* Pb3SSeTe in P3m1: DFT (PBEsol) bulk modulus 52 GPa
* LiAg2 in Fd-3m: r2SCAN+D4 density of states within about 0.2 eV of the Fermi level 0.311 states/eV per atom
* Si5Ge3Sn2 in R3m, at p = 1 GPa: DFT-LDA volume 22.2 Å³/atom
* TiSe2 in Fm-3m, at p = 2 GPa: HSEsol largest spin moment on one atom 0.160 μB
* FeCoPtNi in Pmmm, ε_[010] = -1%, uniaxial: DFT (PBEsol) magnetic moment 1.38 μB/atom [lab value: unstrained Fe0.25Co0.25Ni0.25Pt0.25 (alloy, Fm-3m): saturation moment per atom 1.464 μB (magnetization isotherm at 50 K)]
* Cs-I, ε_[001] = -0.8%, uniaxial: r2SCAN meta-GGA (remark: doubtful) mean distance to the nearest neighbour 5.418 Å, shortest distance from Cs to its first shell of neighbours 5.418 Å, longest distance from Cs to its first shell of neighbours 5.418 Å
* Si2GeSn in P-4m2, ε_[001] = -2%, uniaxial: GFN1-xTB (tight binding) (remark: without LO-TO splitting) highest zone-center phonon 354 cm-1
* Ni3Zn3GaAs in Amm2: PET-OMat-S (machine-learned potential) shear modulus (Hill average) 29.70 GPa, Young's modulus (Hill average) 81.99 GPa, Poisson's ratio (Hill average) 0.381, longitudinal speed of sound in a polycrystal 4.360 km/s, transverse speed of sound in a polycrystal 1.914 km/s, elastic Debye temperature 272.0 K
* Ge5SnN8 in Pm: PET-OMAD-S (machine-learned potential) shear modulus (Hill average) 41.31 GPa, Young's modulus (Hill average) 112.0 GPa
* MnHgSeTe in P3m1: SevenNet-0 (machine-learned potential) (remark: not the ground state) shear modulus (Hill average) 8.44 GPa, Young's modulus (Hill average) 23.75 GPa, elastic constant C11 51.23 GPa, elastic constant C12 36.60 GPa, elastic constant C13 35.74 GPa, elastic constant C33 67.96 GPa
* Cs3VGe2O7 in C2/c: r2SCAN meta-GGA largest spin moment on one atom 1.820 μB
* Ba3ZrTi2O9 in P4mm, -2.4% biaxial strain in the (001) plane: DFT (PBEsol) energy relative to the unstrained cell 12.82 meV/atom, mean in-plane stress, positive in tension -6.071 GPa
* PtNiGeSi in Pm: DFT (PBE) (remark: doubtful: it includes the strain energy of another functional's geometry) formation energy -0.45 eV/atom
* LiSbMn2O6 in P4mm: PBE+U lattice constant a 5.285 Å, lattice constant c 4.183 Å
* In3GaAs3Bi in Amm2: DFT (PBEsol) shear modulus (Hill average) 21.11 GPa, Young's modulus (Hill average) 55.42 GPa, Poisson's ratio (Hill average) 0.313, longitudinal speed of sound in a polycrystal 3.577 km/s, transverse speed of sound in a polycrystal 1.867 km/s, elastic Debye temperature 202.2 K
* Ti6CN5 in P2/m: r2SCAN meta-GGA volume 9.6 Å³/atom
* CsCl-type FeAl: RPBE magnetic moment 0.37 μB/atom
* Ba2LuMn4O8 in Cmmm: PBE+U largest spin moment on one atom 4.380 μB
* La3ScIn4 in I4mm: WC density of states at the Fermi level 1.055 states/eV per atom
* Cd5SeTe4 in I4/mmm, ε_[110] = -1%, uniaxial: SevenNet-l3i5 (machine-learned potential) energy relative to the unstrained cell 0.508 meV/atom, uniaxial stress, positive in tension -0.598 GPa
* Ba2BiNbO6 in Pmm2: revTPSS (remark: doubtful: it includes the strain energy of another functional's geometry) formation energy -2.34 eV/atom
* Ga3AlN4 in Pm, -3% (001) biaxial strain, out-of-plane dimension fixed: HSE06@PBE theoretical smallest direct gap 4.201 eV [lab value: Ga3AlN4 (alloy, P63mc): band gap 3.95 eV (film, 106 nm, 300 K, spectroscopic ellipsometry)]
* KLiSe in P4/nmm, ε_[100] = +1.6%, uniaxial: DFT (PBE) energy relative to the unstrained cell 0.781 meV/atom, uniaxial stress, positive in tension 0.633 GPa
* K3VBi2O9 in P4/mmm: DFT (PBEsol) largest spin moment on one atom 0.152 μB